| compound | space group | system | functional | volume [Å³/atom] | observed |
|---|---|---|---|---|---|
| hcp Y | P63/mmc | - | PET-OMAD-S (machine-learned potential) | 31.3 | volume 33.18 Å³/atom (diffraction) |
| NaCl-type potassium iodide | - | - | PBEsol | 43.1 | volume 44.09 Å³/atom (diffraction) |
| Na2KSb | Fm-3m, no. 225 | pressure: 1.5 GPa | PBEsol | 26.6 | - |
| Ge5Si | P3m1, no. 156 | biaxial ε∥ = +2.25%, (11-20) plane | PET-OMAD-S (machine-learned potential) | 23.0 | - |